{"formula": "α-Li2O", "observed": "band gap 8.0 eV", "xc": "G0W0 with the Bethe-Salpeter equation (from r2SCAN)", "remark": "estimated for the indirect exciton, with the direct one at 7.71 eV", "calculated optical bandgap at the G0W0/BSE level [eV]": 7.19}